Calculated properties

* orthorhombic Ge5 Si4 Sn1 in No. 44: GGA-PBEsol (remark: doubtful: the gap is so narrow that the bands may be inverted) hole mass (harmonic mean over directions) 0.105 m_e
* triclinic C₆H₁₆O₁₄ in No. 2, under 1 GPa: HSE06+D3 volume 7.0 Å³/atom; vs measured: C6H16O14 (P-1) at ambient pressure: volume = 7.50 Å³/atom (295 K, diffraction)